First-principles data

Compound; Symmetry; System; Functional; Remark; Result; measured
rock salt lead sulfide; -; -1% isotropic strain within the (111) plane; PET-OMAD-S (machine-learned potential); -; lowest zone-center optical phonon frequency (negative if imaginary) 67.47 cm-1; -
Cs2RbAsF6; Fm-3m; +0.8% uniaxial strain along [110]; DFT-PBEsol; -; lowest zone-center optical phonon frequency (negative if imaginary) -56.59 cm-1; -
SrCaBr2; R-3m, No. 166; -; DFT-HSE06; -; lowest zone-center optical phonon frequency (negative if imaginary) 24.27 cm-1; -
MgScCu2; Fm-3m, No. 225; -; DFT-PBEsol; -; V/N 15.7 Å3/atom; -
ZrPtGe2; P4/nmm, No. 129; -; DFT-PBEsol; without LO-TO splitting; highest phonon wavenumber at q = 0 (without LO–TO splitting) 229 cm-1; -
zirconium(IV) nitride; R-3m, No. 166; +0.8% isotropic strain within the (0001) plane; DFT (LDA); -; V/N 12.0 Å3/atom; unstrained Zr3N4 (I-43d): volume = 10.94 Å³/atom (diffraction)
rhombohedral Al4C3; R-3m; +1.8% shear strain between [0001] and [11-20]; HLE17; -; calculated electronic band gap 1.97 eV; unstrained Al4C3 (R-3m): band gap = 2.3 eV (single crystal, optical absorption)
Na2BaSrBi2; P-4m2, No. 115; -; r2SCAN+D3(BJ); -; "lowest zone-center optical phonon frequency (negative if imaginary) 44.84 cm-1; orientationally averaged electronic relative permittivity εr,∞ 6.811; orientationally averaged refractive index in the long-wavelength limit 2.610"; -
Ag2Al2STeSe2; C2, No. 5; -0.5% isotropic strain within the (001) plane; B1WC; -; calculated minimum vertical band gap 2.239 eV; -
Cr2Ru3Ir3; Fmmm, No. 69; -; TASK; doubtful; "N(E) within ~0.4 eV of EF 0.815 states/eV per atom; spin polarisation near the Fermi level 14.12 %; maximum atom-resolved spin moment 3.231 μB"; -
MgZn3Se3Te; Amm2, No. 38; +1.5% isotropic strain within the (001) plane; PET-OMAD-S (machine-learned potential); -; V/N 25.0 Å3/atom; -
B2 AuMg; -; +1.5% isotropic strain within the (001) plane; DFT-r2SCAN; -; "ρ_calc 10.43 g cm⁻³; average distance from each atom to its closest neighbor 2.840 Å; minimum distance from Au to its nearest neighbors 2.840 Å; maximum first-shell Au–neighbour separation r_max 2.840 Å; lattice strain perpendicular to the (001) planes -2.282 %"; -
rubidium tellurite; P321, No. 150; constrained to the Cs2TeO3 lattice; r2SCAN+D3(BJ); -; "lowest zone-center optical phonon frequency (negative if imaginary) 35.99 cm-1; orientationally averaged electronic relative permittivity εr,∞ 2.510; orientationally averaged refractive index in the long-wavelength limit 1.585; ne − no -0.036"; -
HgGaBr4; P-1, No. 2; constrained to the HgGaCl4 lattice; r2SCAN+D3(BJ); -; "average distance from each atom to its closest neighbor 2.358 Å; average first-shell bond length around the Br site 2.386 Å"; -
SrPd3PtAg; R3m, No. 160; -; DFT-HSE06; -; calculated electronic band gap 0.00 eV; -
Zr8SnGe3; I4mm, No. 107; -; DFT-PBEsol; -; "N(E) within ~0.4 eV of EF 0.723 states/eV per atom; G_VRH 48.69 GPa; Young's modulus E in the Hill approximation 128.7 GPa; max. Γ phonon freq. (computed cell) 255.8 cm-1; alloy formation enthalpy from the P4/nmm parent compounds Zr2Ge and Zr2Sn 17.10 meV/atom; Hill-averaged Poisson ratio 0.321"; -
CaZrSb; P4/nmm, No. 129; -; OFR2; -; V/N 26.1 Å3/atom; -
Mo3Ge2Sn; P3m1, No. 156; -; DFT-r2SCAN; -; "ρ_calc 7.226 g cm⁻³; average distance from each atom to its closest neighbor 2.603 Å; unit-cell parameter a 4.174 Å; c 16.81 Å; ⟨d⟩ from the Mo site to its 4 NNs 2.615 Å"; -
Sc3YO; Pm-3m, No. 221; under 0.5 GPa; HSE12s; -; calculated electronic band gap 0.00 eV; -
AgY2Sc; P4/mmm, No. 123; -; PET-MAD-S 1.6 (machine-learned potential); -; lowest zone-center optical phonon frequency (negative if imaginary) 89.24 cm-1; -
TaW7; P4/mmm, No. 123; -; DFT-PBEsol; -; "lowest zone-center optical phonon frequency (negative if imaginary) 130.1 cm-1; ρph(300 K) in the ab plane 5.048 uOhm cm; c-axis electron-phonon resistivity at 300 K 5.217 uOhm cm; electron-phonon coupling constant λ 0.189; electron MFP at 300 K 24.14 nm"; -
Sb3GaP4; Pm, No. 6; -; DFT-PBEsol; -; ΔEf 0.14 eV per atom; -
Sn5SSe3Te; R3m, No. 160; -; DFT-HSE06; -; calculated electronic band gap 0.34 eV; -
Y6P3TeS2; C2/m, No. 12; -; WC; -; N(E) within ~0.4 eV of EF 0.342 states/eV per atom; -
InGaAlVAs4; Pm, No. 6; +0.8% strain applied along the [100] axis; SevenNet-0 (machine-learned potential); -; lowest zone-center optical phonon frequency (negative if imaginary) 42.33 cm-1; -
NiSe2; P-3m1; -2.4% biaxial strain in the (0001) plane; vdW-DF-cx; without LO-TO splitting; highest phonon wavenumber at q = 0 (without LO–TO splitting) 271 cm-1; -
Ag2Tl2S3Se; C2; -; PET-MAD-S 1.6 (machine-learned potential); -; "G_VRH 11.62 GPa; Young's modulus E in the Hill approximation 32.35 GPa; Hill-averaged Poisson ratio 0.392; polycrystalline longitudinal elastic wave velocity vl 3.232 km s⁻¹; S-wave velocity of the polycrystalline material 1.360 km s⁻¹; ΘD (elastic) 153.7 K"; -
RhPt; R-3m, No. 166; -; vdW-DF3-opt2; -; calculated electronic band gap 0.00 eV; -
quaternary Heusler MnCoNiSn; -; +1% biaxial strain in (001), no Poisson relaxation; DFT-PBEsol; -; lowest zone-center optical phonon frequency (negative if imaginary) 172.8 cm-1; -
Ba2Mn2FeCoP4; C222, No. 21; under 6 GPa; DFT-r2SCAN; -; lowest zone-center optical phonon frequency (negative if imaginary) 103.7 cm-1; -
MgCdHg2SeTe3; Cm, No. 8; -; M11; -; calculated electronic band gap 4.94 eV; -
RbKPdC2; P3m1; -; vdW-DF-C09; -; V/N 24.2 Å3/atom; -